DFT results

[GGA-PBE] monoclinic SnPb3CGe3 (space group Cm) (remark: doubtful): density of states within about 0.2 eV of the Fermi energy = 0.157 states/eV per atom
[DFT-LDA] trigonal ordered In0.5Al0.5Sb (space group P3m1): mean atomic volume = 30.9 Å3/atom
[r²SCAN] cubic Ca2Pb (dicalcium plumbide) (space group Fm-3m): E_form = -0.70 eV atom⁻¹; vs experimental value: Ca2Pb (Pnma): formation enthalpy -215.48 kJ/mol (298 K)
[LAK] Mn2Co5Ni (space group P4/mmm): net magnetic moment μ = 2.04 μB per atom
[GGA-PBEsol] tetragonal Cs6CoZnCl10 (space group I-42m), pressurized to 4.5 GPa: net magnetic moment μ = 0.17 μB per atom
[r²SCAN] spinel Sn3N4 (space group Fd-3m): mean atomic volume = 13.2 Å3/atom
[GGA-PBEsol] orthorhombic SrCaZrVO6 (space group Pmmm): density of states within about 0.2 eV of the Fermi energy = 0.256 states/eV per atom, spin polarisation of the electronic states near the Fermi level = 93.01 %, maximum local spin moment = 0.885 μB
[GGA-PBE] cubic perovskite cesium lead trifluoride, +1% isotropic strain within the (001) plane: theoretical band gap = 2.90 eV
[r²SCAN] trigonal MgCdZnO3 (space group P3m1), +0.5% isotropic strain within the (0001) plane: min. optical phonon freq. at Γ (imag. as negative) = 30.85 cm^-1
[GGA-PBE] PbF2 (space group Fm-3m): mean atomic volume = 17.9 Å3/atom; vs experimental value: volume 17.46 Å³/atom (diffraction)
[GGA-PBE] monoclinic ordered Sn0.2Si0.1Ge0.7C (space group C2), under +1.5% shear between [100] and [001]: theoretical band gap = 1.34 eV
[DFT-LDA] orthorhombic RuCo3Ni2 (space group Pmmm): density of states within about 0.2 eV of the Fermi energy = 1.360 states/eV per atom, spin polarisation of the electronic states near the Fermi level = -26.62 %, maximum local spin moment = 1.623 μB
[PET-OMat-S (machine-learned potential)] Mn2SeTe (space group P-6m2): bulk modulus B = 31 GPa
[MACE-MPA-0 (machine-learned potential)] rhombohedral ordered HgS0.25Se0.25Te0.5 (space group R3m): mean atomic volume = 33.1 Å3/atom
[PBE+D3(BJ)] rhombohedral ordered InP0.25As0.75 (space group R3m): E_form = -0.20 eV atom⁻¹
[GW (G0W0 from PBE)] cubic Li2O (lithia) (space group Fm-3m): theoretical band gap = 7.25 eV; vs experimental value: band gap 8.0 eV (single crystal)
[PET-OMAD-S (machine-learned potential)] trigonal Li5In4 (space group P-3m1), [11-20] axis strained uniaxially by +1.6%: E_strained − E_unstrained = 0.610 meV atom⁻¹, uniaxial normal stress (compression negative) = 0.667 GPa
[optB88-vdW] PtPdGeSi (space group P21/m), -0.5% biaxial strain in the (100) plane: density of states within about 0.2 eV of the Fermi energy = 0.281 states/eV per atom, E_strained − E_unstrained = 0.346 meV atom⁻¹, average in-plane stress (σ_xx + σ_yy)/2 (tensile > 0) = -0.863 GPa
[HSE03] Ge3SiO8 (space group P2/m): theoretical band gap = 3.48 eV
[HSE06@PBE] orthorhombic CsPbBr2I (space group Amm2): theoretical band gap = 2.10 eV
[SevenNet-0 (machine-learned potential)] hexagonal ScMn6Sn6 (space group P6/mmm): mean atomic volume = 17.5 Å3/atom
[GFN1-xTB (tight binding)] monoclinic TaMo3S5Se3 (space group Pm), [001] axis strained uniaxially by +0.75%: density of states within about 0.4 eV of the Fermi energy = 0.286 states/eV per atom, E_strained − E_unstrained = 0.261 meV atom⁻¹, uniaxial normal stress (compression negative) = 0.639 GPa
[GGA-PBE] Na2O (space group Fm-3m), -1.2% uniaxial strain along [111]: E_strained − E_unstrained = 0.452 meV atom⁻¹, uniaxial normal stress (compression negative) = -0.765 GPa
[GGA-PBEsol] CsRbPtCl6 (space group F-43m), at 8 GPa: electron band mass = 0.46 m₀
[PET-OMat-S+D3(BJ) (machine-learned potential)] WZ indium(III) arsenide: mean atomic volume = 28.6 Å3/atom; vs experimental value: InAs (F-43m): volume 27.79 Å³/atom (diffraction)
[optB88-vdW] cubic LiIn (space group Fd-3m): mean atomic volume = 20.7 Å3/atom; vs experimental value: volume 19.53 Å³/atom (diffraction)
[r²SCAN] triclinic CdSnSiGeO7 (space group P1): mean atomic volume = 12.5 Å3/atom
[GGA-PBE] trigonal ordered Cs0.5Li1.5O (space group P-3m1) (remark: doubtful): directionally averaged hole effective mass (harmonic mean) = 4.930 m₀
[GGA-PBEsol] ZrNb2CN2 (space group P3m1): density of states within about 0.2 eV of the Fermi energy = 0.406 states/eV per atom, isotropic shear modulus μ (Hill approximation) = 169.9 GPa, VRH Young's modulus = 429.1 GPa, C11 = 514.7 GPa, C12 = 167.9 GPa, C13 = 220.6 GPa
[GW (G0W0 from PBEsol)] GeHfO4 (space group Cmmm): theoretical band gap = 3.20 eV
[PET-OMat-S (machine-learned potential)] tetragonal tungstic oxide (space group P4/nmm), uniaxial [001] strain of +2.25%, laterally clamped: min. optical phonon freq. at Γ (imag. as negative) = 61.02 cm^-1
[DFT-LDA] TiPbPBr, 2D slab, fixed ZrPbPBr cell: density of states within about 0.2 eV of the Fermi energy = 0.726 states/eV per atom, maximum local spin moment = 0.003 μB